Calculated properties

rigid-ion Morse (force field) run on Sr₂CaO₃ (P-3m1), +2.4% (0001) biaxial strain, out-of-plane dimension fixed finished: lowest optical-branch frequency at the BZ center (negative for an imaginary mode) = 100.9 cm^-1
PBE+U run on VMn₂O₆ (Cmce) finished: formation energy per atom = -1.77 eV per atom
PBE0@PBE run on ZnSiN₂ (zinc silicon nitride) (R3m), biaxially strained by -1.2% in the (0001) plane finished: calculated smallest valence-to-conduction band gap at the same k-point = 2.999 eV
PBE+D3(BJ) run on 1T-SnSe2 (P-3m1), -1.5% uniaxial strain along [0001] finished: average volume per atom = 25.3 Å^3/atom; vs experiment: unstrained SnSe2 (P-3m1): volume 25.74 Å³/atom (diffraction)
r²SCAN+D3(BJ) run on SiH (P-3m1), biaxially strained by -3% in the (0001) plane finished: a-axis length = 3.745 angstrom, density = 1.565 g/cm³, average distance from each atom to its closest neighbor = 1.486 angstrom, smallest first-neighbour distance of hydrogen = 1.486 angstrom, distance from hydrogen to the furthest atom in its first coordination sphere = 1.486 angstrom, perpendicular strain ε_⊥ along the (0001) normal = 2.879 %; vs experiment: unstrained SiH (P-3m1): a = 3.83, c = 5.4 Å (diffraction)
PET-OMAD-S (machine-learned potential) run on Ag₃NbSe₄ (P-42m) finished: average volume per atom = 24.7 Å^3/atom
rev-vdW-DF2 run on GaBNAs (P3m1), under an applied pressure of 0.5 GPa finished: a-axis length = 2.652 angstrom, cell parameter along the c axis = 9.222 angstrom, density = 5.010 g/cm³, average distance from each atom to its closest neighbor = 2.091 angstrom, smallest first-neighbour distance of gallium = 2.652 angstrom, distance from gallium to the furthest atom in its first coordination sphere = 2.902 angstrom
r2SCAN run on HgNSe₃ (C2/m) finished: average DOS within approximately ±0.2 eV of the Fermi level = 0.341 states/eV per atom
HSE06 run on Sc2InGaS6 (P-6m2) finished: calculated band gap = 1.12 eV
PBE run on PtNiSi₂ (Pmc2₁), biaxially strained by +1.6% in the (010) plane finished: distance from nickel to the furthest atom in its first coordination sphere = 2.868 angstrom, perpendicular strain ε_⊥ along the (010) normal = -1.607 %
vdW-DF-cx run on HfAl (P-6m2), under uniaxial strain of -2% in the [1-100] direction finished: average volume per atom = 19.2 Å^3/atom
PBEsol run on MgCu₂S₂Se (P3m1) finished: average volume per atom = 19.7 Å^3/atom
PET-MAD-S 1.6+D3(BJ) (machine-learned potential) run on 10H-zinc monosulfide, uniaxial [11-20] strain of -1.5%, laterally clamped finished: strain energy per atom = 1.851 meV per atom, applied uniaxial stress (σ > 0 for tension) = -2.028 GPa
PET-OMAD-S (machine-learned potential) run on Al3PAs2 (Imm2) finished: formation energy per atom = -0.47 eV per atom
PW91 run on cubic perovskite sodium metaniobate finished: average volume per atom = 12.6 Å^3/atom; vs experiment: volume 12.24 Å³/atom (diffraction)
PW91 run on hexagonal lithium iodate, biaxially strained by +1% in the (0001) plane finished: average volume per atom = 13.6 Å^3/atom; vs experiment: unstrained LiIO3 (P63): volume 13.44 Å³/atom (diffraction)
MEAM (force field) run on MnCoNi₆ (C2/m), +1% (001) biaxial strain, out-of-plane dimension fixed finished: strain energy per atom = 2.900 meV per atom, average in-plane normal stress (+ tensile, − compressive) = 4.062 GPa
SevenNet-l3i5 (machine-learned potential) run on NaLi₂CuO₂ (I4mm), biaxially strained by -1.5% in the (001) plane finished: average volume per atom = 11.9 Å^3/atom
PBEsol run on AgCuPdGe (F-43m) finished: bulk modulus B = 141 GPa
MEAM (force field) run on MnFe2Co2 (Imm2) finished: average volume per atom = 11.6 Å^3/atom
PET-OMAD-S (machine-learned potential) run on Zn₅SSe₃Te (Imm2) finished: G_H = 28.01 GPa, Hill-averaged Young's modulus = 72.96 GPa, Voigt-Reuss-Hill Poisson ratio ν_VRH = 0.302, v_L (polycrystal) = 4.330 km/s, isotropic aggregate V_S = 2.304 km/s, Debye temperature from elastic constants = 270.4 K
MACE-MPA-0 (machine-learned potential) run on RuGe (Pm-3m), keeping the RuSi lattice finished: G_H = 141.7 GPa, Hill-averaged Young's modulus = 377.8 GPa, elastic constant C11 = 624.2 GPa, elastic constant C12 = 252.4 GPa, elastic constant C44 = 118.1 GPa, Voigt-Reuss-Hill Poisson ratio ν_VRH = 0.333
PBEsol run on ZnGeN₂ (zinc germanium dinitride) (R3m), keeping the ZnSiN₂ lattice finished: elastic constant C44 = 65.04 GPa
vdW-DF-cx run on Mn₂SbCl (P4mm) finished: largest local spin magnetic moment μ_spin = 3.680 Bohr magnetons
PBE run on FeSi (P63/mmc), started as NiAs type (remark: doubtful) finished: magnetic moment = 0.28 Bohr magnetons per atom; vs experiment: FeSi (phase not stated): saturation moment per atom 0.1 μB (5 K, disordered alloy, per Fe atom, magnetisation measurements)
PBE run on Sc₃Al₂BN₆ (P3m1) finished: density = 3.289 g/cm³, average distance from each atom to its closest neighbor = 1.880 angstrom, a-axis length = 3.263 angstrom, cell parameter along the c axis = 15.54 angstrom, average of the 4 shortest interatomic distances from the Sc site = 2.053 angstrom
PBE run on Na₅MnO₅ (C2/c), magnetic moments reversed on every other (001) plane finished: largest local spin magnetic moment μ_spin = 1.565 Bohr magnetons
Stillinger-Weber (force field) run on Zn₃SeTe₂ (P3m1) finished: average volume per atom = 26.5 Å^3/atom
PET-OMat-S+D3(BJ) (machine-learned potential) run on Sn₃S₅Se (Cm), +2.25% shear deformation between [100] and [010] finished: strain energy per atom = 0.620 meV per atom, shear stress component = 0.370 GPa
PBEsol run on MgMnF4 (Cmmm) (remark: doubtful) finished: hole effective mass (harmonic mean over directions) = 3.567 mₑ
GFN1-xTB (tight binding) run on TaSi₃Ge₄ (P-4m2) finished: average DOS within approximately ±0.2 eV of the Fermi level = 0.881 states/eV per atom, G_H = 11.05 GPa, Hill-averaged Young's modulus = 31.64 GPa, elastic constant C11 = 98.02 GPa, elastic constant C12 = 51.41 GPa, elastic constant C13 = 75.13 GPa
r²SCAN+rVV10 run on YTaSe₄ (P-6m2) (remark: doubtful: it includes the strain energy of another functional's geometry) finished: formation energy per atom = -1.02 eV per atom